First-principles data

Co5Al4Ge (P4/mmm, tetragonal), uniaxially strained by +1% along [001]
functional: LDA
density of states within about 0.2 eV of the Fermi level: 0.616 states/eV per atom
spin polarisation near the Fermi level: 14.23 %
largest spin moment on one atom: 0.450 μB

CdZn3S3Se (R3m, rhombohedral)
functional: r2SCAN+D3(BJ)-ATM
hole mass (harmonic mean over directions): 0.427 m_e

Cd2Hg4STe5 (P3m1)
functional: r2SCAN+SOC
remark: doubtful: so small a gap may close between the k-points
calculated band gap: 0.03 eV

Ba2MgCdAu4Zn2 (C222)
functional: MACE-MPA-0 (machine-learned potential)
transverse speed of sound in a polycrystal: 1.361 km/s
elastic Debye temperature: 155.9 K

Ba2CaPbS4 (P2/m, monoclinic)
functional: PBEsol
shear modulus (Hill average): 28.58 GPa
Young's modulus (Hill average): 72.58 GPa
Poisson's ratio (Hill average): 0.270
longitudinal speed of sound in a polycrystal: 4.319 km/s
transverse speed of sound in a polycrystal: 2.425 km/s

Mg3BeN2O (P4/mmm, tetragonal)
functional: GW (G₀W₀@HSE06)
calculated smallest direct gap: 3.425 eV

AlGaNP (P1, triclinic), uniaxially strained by +1.5% along [100]
functional: PET-MAD-S 1.6 (machine-learned potential)
volume: 15.3 Å³/atom

YScInN3 (P3m1, trigonal)
functional: r2SCAN
formation energy: -1.36 eV/atom

Mn4Pd4Ge (I4/mmm, tetragonal), lattice parameters set to Ag4Pd4Ge values
functional: r2SCAN
density of states within about 0.2 eV of the Fermi level: 0.459 states/eV per atom
spin polarisation near the Fermi level: -27.98 %
largest spin moment on one atom: 4.241 μB

CsTlHfF6 (P312, trigonal)
functional: r2SCAN
remark: without LO-TO splitting
highest zone-center phonon: 576 cm-1

IrAuIn2 (Fm-3m)
functional: PBEsol+SOC
volume: 17.8 Å³/atom

Mg6GaAl (P4/mmm)
functional: r2SCAN+SOC
formation energy: -0.03 eV/atom

Co10SiGe (Imm2)
functional: AM05
remark: doubtful: it includes the strain energy of another functional's geometry
formation energy: -0.14 eV/atom

Ga2SbSe4 (I4/m, tetragonal), lattice parameters set to Ga2SbS4 values
functional: HSE06
lowest optical phonon at the zone centre (negative if imaginary): -43.79 cm⁻¹

CSi2Ge2 (Cm, monoclinic)
functional: HSE12s
calculated band gap: 0.00 eV

magnesium metagermanate (P2_1/m, monoclinic)
functional: rVV10
remark: without LO-TO splitting
highest zone-center phonon: 817 cm-1
experiment: MgGeO3 (R-3): highest zone-centre phonon = 719 cm⁻¹ (powder, 293 K, Raman spectroscopy)

ZrVB4 (P6/mmm, hexagonal), lattice parameters set to TaVB4 values
functional: PBEsol
resistivity times mean free path, ρλ (along c): 10.81 10⁻¹⁶ Ω m²

ordered RbBr0.5I0.5 (R-3m, rhombohedral)
functional: HSE06
remark: without LO-TO splitting
highest zone-center phonon: 85 cm-1

RbNa2H3 (Immm, orthorhombic)
functional: LDA
formation energy: -0.28 eV/atom

ScSn3C3N (Pm)
functional: LDA
remark: doubtful: it includes the strain energy of another functional's geometry
formation energy: 0.22 eV/atom

Sr8SbAs3 (Amm2)
functional: HSEsol
energy of mixing from Sr2Sb and Sr2As in the I4/mmm structure: 8.685 meV/atom

Nb2CSb MAX phase (P63/mmc)
functional: PBEsol+DMFT
largest lasting moment of a d shell in the paramagnet: 0.104 μB
largest instantaneous moment of a d shell: 1.702 μB
mass enhancement of the quasiparticles: 1.084

Cs2MoF5 (P4/mmm)
functional: HSE06
remark: not the ground state
lowest optical phonon at the zone centre (negative if imaginary): 38.22 cm⁻¹

NbW5 (P-3m1, trigonal)
functional: PBEsol+DMFT
largest lasting moment of a d shell in the paramagnet: 0.000 μB
largest instantaneous moment of a d shell: 1.692 μB
mass enhancement of the quasiparticles: 1.012